DFT results

compound  space group  case  theory  remark  result  measured
titanium dioxide-B  -  under uniaxial strain of +3.6% in the [001] direction  CHGNet 0.3.0 (machine-learned potential)  -  volume 12.4 Å3/atom  unstrained TiO2 (P42/mnm): volume = 10.41 Å³/atom (diffraction)
Pt2Ge  P63/mmc  -  GGA-PBE  -  volume 16.0 Å3/atom  -
potassium phosphide  P63/mmc  +1.8% [1-100]/[0001] shear strain  GGA-PBE  doubtful: the gap is so narrow that the bands may be inverted  directionally averaged hole effective mass (harmonic mean) 1.630 m_0  -
RhPtAl2  P4/mmm  -  MACE-MPA-0 (machine-learned potential)  -  E_form -1.01 eV atom⁻¹  -
GeSiO4  C2221  -  HSE06@PBE  -  calculated bandgap energy 6.14 eV  -
Sc3BBi  Pm-3m  -  GGA-PBEsol  -  average DOS within approximately ±0.2 eV of the Fermi level 0.525 states/eV per atom; Hill shear modulus 66.40 GPa; E_VRH 157.9 GPa; elastic tensor component C11 195.1 GPa; elastic tensor component C12 29.27 GPa; elastic tensor component C44 57.20 GPa  -
LaPb3  Pm-3m  -  GGA-PBEsol  doubtful: the k-mesh, or the interpolation on it, may be too coarse  average DOS within approximately ±0.2 eV of the Fermi level 0.613 states/eV per atom; mean Fermi speed 5.396 10⁵ m/s  -
TiVO4  I-4m2  starting from the F222 structure  GGA-PBE  -  E_form -2.68 eV atom⁻¹  -
Li4SrN2  I41/amd  -  HSEsol  -  calculated bandgap energy 1.90 eV  -
cesium lithium chromate  F-43m  -  r²SCAN  -  Hill shear modulus 14.66 GPa; E_VRH 39.10 GPa; elastic tensor component C11 50.79 GPa; elastic tensor component C12 33.27 GPa; elastic tensor component C44 20.70 GPa  -
ScIn3N4  Cm  +0.8% biaxial strain in the (001) plane  GGA-PBEsol  doubtful  directionally averaged hole effective mass (harmonic mean) 0.352 m_0  -
RuMnPtNi  Pmmm  -  SevenNet-0 (machine-learned potential)  -  Hill shear modulus 64.63 GPa; E_VRH 174.8 GPa; isotropic Poisson ratio (VRH) 0.353; vL (polycrystal) 4.691 km s⁻¹; transverse acoustic velocity vT in polycrystalline form 2.238 km s⁻¹; ΘD (elastic) 317.2 K  -